[at 0 K, the Pockels tensor] SbBrF2 (P21/c, no. 14): maximum r_ij^S = 0.00 pm/V, maximum clamped electro-optic figure of merit n³r/ε (ε along the field) = 0.00 pm/V, highest clamped EO figure of merit n³r = 0.00 pm/V
[r2SCAN] FeAsP (Pmn21): net spin moment = 0.0 μ_B/atom
[r2SCAN+U] hafnium titanate (I41/amd, no. 141): bulk modulus B = 212 GPa [measured: HfTiO4 (columbite-type (alpha-PbO2), disordered cations, Pbcn): bulk modulus = 147 GPa (ceramic, 300 K, high-pressure x-ray diffraction)]
[r2SCAN] ThRu4As10P2 (Imm2): density ρ = 7.94 g cm⁻³, formation energy ΔE_cp relative to the most competing phases = 15 meV/atom, atomisation energy per atom = 4.49 eV per atom
[PBEsol] Tc5Ge2As2 (C2/m): net spin moment = 0.0 μ_B/atom
[HSE06] Sc6Si10O29 (C2, no. 5): calculated bandgap energy = 6.5 eV
[r2SCAN+U] V2GaKO7 (P21/c, no. 14): ΔE_f = -2.3 eV per atom
[r2SCAN's bands fitted to HSE06's (with spin-orbit coupling)] MgAg2GeTe4 (Pc, no. 7): HSE06 band gap of the underlying bands, including spin–orbit coupling = 1.04 eV
[r2SCAN] Ni2PaDyB8 (Pmc21, no. 26), (100) facet, spin polarisation off: specific surface energy = 2.2 J m-2
[r2SCAN] Na4SnO4 (P-1), (101) surface: specific surface energy = 0.6 J m-2
[the Bethe-Salpeter equation (on r2SCAN's bands)] Al3GaN4 (P3m1, no. 156): S_1 exciton binding energy (BSE) = 0.195 eV, energy of the first bright exciton relative to the lowest singlet exciton = 0.000 meV, energy spacing from the lowest singlet exciton (S_1) to the first nondark one = 0.000 meV, total oscillator strength of the lowest bright exciton = 0.91 per nm³, f_osc (first bright exciton, optimal polarization) = 1.4 per nm³
[r2SCAN] LiBaYCd3Sb4 (P21/m), (103) surface: specific surface energy = 0.5 J m-2
[r2SCAN] AuAlTe2 (I-42d): ΔE_f = -0.3 eV per atom
[r2SCAN+U] PbMoO4 (P21/c), temperature: 300: r²SCAN+U Boltzmann transport lattice thermal conductivity κ_lat along [001] at 300 K = 0.72 W/m·K [measured: PbMoO4 (I41/a): thermal conductivity = 1.5 W/(m K) (along c)]
[phonons alone in PBEsol, with the spins held in order, at 300 K] IrNi5 (C2/m, no. 12): phonon-limited electron MFP at 300 K = 8.7 nm, resistivity due to electron-phonon scattering at 300 K = 14.24 μΩ-cm
[r2SCANh] NiMgO2 (P4/mmm, no. 123): calculated bandgap energy = 4.2 eV